compound; symmetry; system; method; calculated band gap [eV]; lab value
RuIn3Al8Sb12; P1; -; HSE06; 0.62; -
SrCoSi; P4/nmm; no spin; r2SCAN; 0.00; -
RuRh; P3̄m1; -; r2SCAN; 0.00; -
MgB4; Pnma; -; HSE06; 0.66; -
Sr₂₄Ge₇SiO₄₀; Imm2; -; r2SCANh; 4.46; -
orthorhombic ZnSiN₂; -; -; HSE06; 4.82; -
MgZn₃S₄; P4̄3m; -; evGW0; 4.24; Zn0.75Mg0.25S (alloy, P63mc): band gap = 3.95 eV (film, 300 K, optical transmission)
delafossite CuCoO2; R-3m; -; r2SCAN; 1.05; -